formula, space group, system, method, remark, result, lab value
ordered Hf0.5Zr0.5TaGe, I4mm, -, PBEsol, -, lowest zone-center optical phonon frequency (negative if imaginary) 99.55 1/cm, -
AgHfPd2, P4/mmm, -, MACE-MPA-0 (machine-learned potential), -, lowest zone-center optical phonon frequency (negative if imaginary) 89.01 1/cm, -
Nb2Ta, C2/m, uniaxially strained by +1.5% along [100], HSE06, -, lowest zone-center optical phonon frequency (negative if imaginary) 137.9 1/cm, -
CdNiC2O6, R-3, "biaxial ε∥ = -2%, (0001) plane", SevenNet-0 (machine-learned potential), -, lowest zone-center optical phonon frequency (negative if imaginary) 114.7 1/cm, -
ordered AlP0.25As0.5Sb0.25, I-4, -, r2SCAN, -, "lowest zone-center optical phonon frequency (negative if imaginary) 101.4 1/cm; mean phonon thermal conductivity κph at a temperature of 300 K 38.65 W/(m K); κL (⊥ c, 300 K) 40.17 W/(m K); c-axis lattice thermal conductivity at 300 K 35.61 W/(m K); directionally averaged lattice thermal conductivity at 300 K without isotope scattering 39.39 W/(m K)", -
WMo2Re, P4/mmm, -, PET-OMAD-S (machine-learned potential), -, lowest zone-center optical phonon frequency (negative if imaginary) 118.0 1/cm, -
β-Ga2Se3, -, "ε_biax = +4.5% in the (010) plane, all other strains zero", r2SCAN, -, lowest zone-center optical phonon frequency (negative if imaginary) 53.24 1/cm; average ε∞ 6.735; directionally averaged long-wavelength refractive index 2.595, unstrained Ga2Se3 (F-43m): refractive index = 2.7 (Wemple-DiDomenico fit to the index from reflectance below the gap); unstrained Ga2Se3 (phase not stated): electronic permittivity = 8.9
YIrP2, I-4m2, cell parameters taken from YNiP2, r2SCAN, -, lowest zone-center optical phonon frequency (negative if imaginary) 137.4 1/cm, -
hexagonal Mn3Ge, P63/mmc, -, HISS, doubtful, lowest zone-center optical phonon frequency (negative if imaginary) 84.28 1/cm, -
CaF2, Fm-3m, "+3.38% shear, axes [001] and [110]", PBEsol, -, lowest zone-center optical phonon frequency (negative if imaginary) 232.7 1/cm; mean phonon thermal conductivity κph at a temperature of 300 K 8.172 W/(m K); directionally averaged lattice thermal conductivity at 300 K without isotope scattering 8.207 W/(m K), "unstrained CaF2 (fluorite, Fm-3m): thermal conductivity = 9.71 W/(m K)"
trigonal BaSi2, P-3m1, uniaxially strained by +2.4% along [0001], r2SCAN, -, lowest zone-center optical phonon frequency (negative if imaginary) 131.9 1/cm, -
Rb3NaI4, Cmmm, -, r2SCAN, -, lowest zone-center optical phonon frequency (negative if imaginary) 26.90 1/cm; average ε∞ 2.754; directionally averaged long-wavelength refractive index 1.659, -
TaZr2, P6/mmm, -, r2SCAN, -, lowest zone-center optical phonon frequency (negative if imaginary) 72.75 1/cm, -
AgSn2, Fm-3m, cell parameters taken from CuSn2, PET-OMat-S (machine-learned potential), -, lowest zone-center optical phonon frequency (negative if imaginary) 108.9 1/cm, -
hexagonal close-packed Al, -, -, EAM (force field), -, lowest zone-center optical phonon frequency (negative if imaginary) 131.9 1/cm, -
ordered GaTe0.5S0.5, P63mc, "biaxial ε∥ = +1.6%, (0001) plane", HSE06+D3, -, lowest zone-center optical phonon frequency (negative if imaginary) 13.60 1/cm, -